Calculated properties

When Al2CuNi (P2/m) is calculated with DFT-PBEsol, the volume per atom is 13 Å3/atom.

We ran revPBE+D3(BJ) on Ca4NSbBr2 (I-4m2) (at 3 GPa) and found that its volume per atom is 24 Å3/atom.

We ran DFT-PBE on YNaC2O6 (C2) (uniaxially strained by +0.8% along [100]) and found that its volume per atom is 13 Å3/atom.

When BaHfGe2Cl (Cc) (-2.4% uniaxial strain along [100]) is calculated with PET-MAD-S 1.6 (machine-learned potential), the volume per atom is 25 Å3/atom.

When Ga3InSe3S (P3m1) (+1% equibiaxial strain in (0001)) is calculated with PET-OMAD-S+D3(BJ) (machine-learned potential), the volume per atom is 24 Å3/atom.

We ran PET-OMat-S (machine-learned potential) on AlGa3Sb2As2 (Pmm2) (+2% equibiaxial strain in (100)) and found that its volume per atom is 28 Å3/atom.

When MoP (P-6m2) (+1.2% biaxial strain in the (0001) plane) is calculated with SevenNet-l3i5 (machine-learned potential), the volume per atom is 15 Å3/atom. In experiments on unstrained MoP (P-6m2), the volume is 14.35 Å³/atom (diffraction).

When AlTlSe2 (I4/mcm) (+0.75% equibiaxial strain in (100)) is calculated with DFT (LDA), the volume per atom is 24 Å3/atom.